Computed values

crystal & symmetry & system & experiment & theory & remark & result \\
\hline
tetragonal K$_2$SrSnTe$_4$ & I$\bar{4}$2m & - & - & DFT-LDA & doubtful: it includes the strain energy of another functional's geometry & energy of formation -0.9 eV/atom \\
tetragonal Ca$_3$PIBr$_2$ & P4/mmm & - & - & r2SCAN meta-GGA & - & density 3.404 g/cm³; mean distance to the nearest neighbour 2.931 Å; lattice constant a 6.054 Å; lattice constant c 5.830 Å; mean distance from the P site to its 6 nearest neighbours 2.990 Å \\
Li$_2$RbF$_3$ & Immm & - & - & HSE06 hybrid DFT & - & volume 12 Å³/atom \\
rhombohedral Hf$_2$V$_3$Pt & R$\bar{3}$m & uniaxial ε_[0001] = +1.5%, ε$_⊥$ = 0 & - & r2SCAN meta-GGA & - & theoretical band gap 0.0 eV \\
In3Ni2 & Immm & - & - & r2SCAN meta-GGA & - & density 8.454 g/cm³; mean distance to the nearest neighbour 2.545 Å; lattice constant a 3.598 Å; lattice constant b 3.600 Å; lattice constant c 14.01 Å; mean distance from the In site to its first shell of neighbours 3.011 Å \\
rhombohedral SnZrF$_6$ & R$\bar{3}$ & - & - & GW (G₀W₀@r²SCAN) & - & theoretical smallest direct gap 7.402 eV \\
monoclinic Mg$_2$Sc$_2$MoWO$_8$ & C2/m & +1.5% uniaxial deformation along [010] & - & DFT (PBEsol) & not the ground state; without LO-TO splitting & top optical phonon 660 cm-1 \\
Sb2OSeS & P1 & - & - & r²SCAN+D3(BJ) & doubtful & hole mass (harmonic mean over directions) 0.568 m_e \\
cubic MnRuAuAl & F$\bar{4}$3m & - & - & AM05 & - & energy of formation -0.2 eV/atom \\
tetragonal La$_3$Y$_3$Au$_4$Zn$_2$ & I4/mmm & - & - & AM05 & - & density of states within about 0.4 eV of the Fermi level 0.811 states/eV per atom \\
trigonal NbSn$_3$S$_2$Se$_6$ & P3m1 & - & - & r²SCAN+D3(BJ) & - & lowest optical phonon at the zone centre (negative if imaginary) -80.59 cm⁻¹ \\
rhombohedral InAlN$_2$ & R3m & (10$\bar{1}$0) plane strained biaxially by -0.8% & - & PBEsol+D3 & - & energy relative to the unstrained cell 1.537 meV/atom; mean in-plane stress, positive in tension -2.426 GPa \\
Pt8Pd2ZnHg & I4/mmm & on the lattice of Pt8Ni2ZnHg & - & MACE-MPA-0 (machine-learned potential) & without LO-TO splitting & top optical phonon 213 cm-1 \\
monoclinic In$_2$Si$_2$O$_7$ & C2/m & +2% uniaxial deformation along [001] & unstrained In2Si2O7 (C2/m): volume 11.89 Å³/atom (300 K, diffraction) & optB86b-vdW & - & volume 12 Å³/atom \\
HfZr5Al3N3 & Cm & on the lattice of HfZr5Ga3N3 & - & HSEsol & - & theoretical band gap 0.0 eV \\
cubic Mg$_3$NiO$_4$ & Pm$\bar{3}$m & -1.5% uniaxial deformation along [110] & - & SCAN+rVV10 & - & net moment 0.0 μB/atom \\
B20 CoSi & P2$_1$3 & uniaxial ε_[111] = +3%, ε$_⊥$ = 0 & - & vdW-DF2 & - & energy relative to the unstrained cell 8.525 meV/atom; uniaxial stress, positive in tension 7.631 GPa \\
antiperovskite Cr$_3$GaN & - & - & - & r2SCAN meta-GGA & - & bulk modulus 261 GPa \\
tetragonal VTl$_2$F$_4$ & I4/mmm & under biaxial strain of +2.4% in the (001) plane, other dimensions fixed & - & r2SCAN meta-GGA & doubtful: the gap is so narrow that the bands may be crossed or inverted & theoretical band gap 0.1 eV \\
α-nitrogen (N) & - & under an applied pressure of 1 GPa & N2 (Pa-3) at ambient pressure: highest zone-centre phonon 2328 cm⁻¹ (Raman) & rVV10 & without LO-TO splitting & top optical phonon 2325 cm-1 \\
rhombohedral MgSiO$_3$ & R32 & - & MgSiO3 (R-3): highest zone-centre phonon 802 cm⁻¹ (powder, 293 K, Raman spectroscopy) & DFT (PBEsol) & without LO-TO splitting & top optical phonon 817 cm-1 \\
TaNb2Pt3 & P4/mmm & - & - & vdW-DF-cx & - & theoretical band gap 0.0 eV \\
orthorhombic Lu$_2$SSe$_2$ & Immm & - & - & HSE12 & - & theoretical smallest direct gap 2.590 eV \\
ScAgGa & P-6m2 & - & - & PET-MAD-S 1.6 (machine-learned potential) & without LO-TO splitting & top optical phonon 206 cm-1 \\